cebaite-(Ce) (Ba3Ce2(CO3)5F2): theory against experiment

Density: lab: 4.81 g/cm³ (cebaite-(Ce), monoclinic, calculated from X-ray cell) | calculated: r2SCAN+U 4.77 g/cm³
Volume: lab: 13.35 Å³/atom (diffraction) | calculated: r2SCAN+U 13.29 Å³/atom